copper indium diselenide (CuInSe$_2$) (P$\bar{4}$m2, #115)
functional: SCAN
mean atomic volume: 24.4 Å3/atom
measured: CuInSe2 (I-42d): volume 24.30 Å³/atom (293 K, diffraction)

Hf$_3$MoN$_2$ (Amm2, #38)
functional: PBEsol
mean atomic volume: 14.2 Å3/atom

manganese sulfide (MnS) (R$\bar{3}$m, #166), (0001)-plane biaxial strain: -1.2%
functional: SevenNet-0 (machine-learned potential)
mean atomic volume: 16.6 Å3/atom
measured: unstrained MnS (F-43m): volume 21.95 Å³/atom (diffraction)

PbSi3C2Ge2 (P3m1)
functional: PET-MAD-S 1.6 (machine-learned potential)
mean atomic volume: 16.3 Å3/atom